Calculated properties

Within r²SCAN+rVV10, Pb5Ti6SnO18 [P4mm] is found to have a volume per atom of 13 Å^3/atom.
Within r²SCAN, SrCaPd2O5 [P-1] is found to have a volume per atom of 15 Å^3/atom.
Within HSEsol, Na4HgS3 [Amm2] is found to have a volume per atom of 26 Å^3/atom.
ScGa5As [Pmmm] was studied in r²SCAN, where its volume per atom equals 21 Å^3/atom.
Within r²SCAN+rVV10, PtV2Te3 [R-3c] is found to have a volume per atom of 22 Å^3/atom.
Within r²SCAN, HfW2O6 [P21/c] is found to have a volume per atom of 11 Å^3/atom.
Within r²SCAN+rVV10, SrAgAs [P63/mmc] is found to have a volume per atom of 24 Å^3/atom. Experimentally, it has a volume of 24.55 Å³/atom (diffraction).
Within r²SCAN, K2Ba3Nb2Re2O13 [I4/mmm] is found to have a volume per atom of 14 Å^3/atom.
Within r²SCAN, HfV2Co [Pmma] is found to have a volume per atom of 15 Å^3/atom.
Nb2HgZn2Al2Si2 [I4/mmm] was studied in r²SCAN, where its volume per atom equals 16 Å^3/atom.
Within r²SCAN+U, BaNi2HfO6 [C2] is found to have a volume per atom of 14 Å^3/atom.
Within r²SCAN+rVV10, Pr2Cd3Sb4 [P-3m1] is found to have a volume per atom of 31 Å^3/atom.
MgAl2SiO6 [Cmcm] was studied in r²SCAN, where its volume per atom equals 9 Å^3/atom.
GaSbO4 [I41/a] was studied in r²SCAN, where its volume per atom equals 10 Å^3/atom.
MgPtIn [P63/mmc] was studied in r²SCAN, where its volume per atom equals 18 Å^3/atom.
AuInHfF6 [P21] was studied in r²SCAN, where its volume per atom equals 14 Å^3/atom.
Within r²SCAN, BaTiO [P-1] is found to have a volume per atom of 25 Å^3/atom.
Fe3Ru3Ag [Pmm2] was studied in r²SCAN, where its volume per atom equals 13 Å^3/atom.
Mg6As [Pmm2] was studied in r²SCAN, where its volume per atom equals 23 Å^3/atom.
Within r²SCAN, MgAl2SiN4 [Pc] is found to have a volume per atom of 10 Å^3/atom.
Within r²SCAN, ZrMnAu2 [P4/mmm] is found to have a volume per atom of 18 Å^3/atom.
Co2RhSi [P42/mnm] was studied in r²SCAN, where its volume per atom equals 12 Å^3/atom.
Within r²SCAN+rVV10, Pb3Zn2S4 [R-3m] is found to have a volume per atom of 24 Å^3/atom.
Fe8Rh7Ag [Pm-3m] was studied in r²SCAN, where its volume per atom equals 14 Å^3/atom.
Within r²SCAN, Co3NiPt5 [I4mm] is found to have a volume per atom of 14 Å^3/atom.
FePaO4 [I41/amd] was studied in r²SCAN, where its volume per atom equals 14 Å^3/atom.
Within r²SCAN+rVV10, CrZn3P4 [P21/c] is found to have a volume per atom of 17 Å^3/atom.
Lu2ZrO5 [P21/c] was studied in r²SCAN, where its volume per atom equals 13 Å^3/atom.
Within r²SCAN+U, Cu3FeRh4O9 [P-6m2] is found to have a volume per atom of 12 Å^3/atom.
AgCuO2 [C2/m] was studied in r²SCAN, where its volume per atom equals 12 Å^3/atom. Experimentally, AgCuO2 (R-3m) has a volume of 12.39 Å³/atom (diffraction).
potassium bromate [R3m] was studied in r²SCAN, where its volume per atom equals 17 Å^3/atom. In the lab, it shows a volume of 16.95 Å³/atom (diffraction).
YTa3N6 [P21/c] was studied in r²SCAN, where its volume per atom equals 12 Å^3/atom.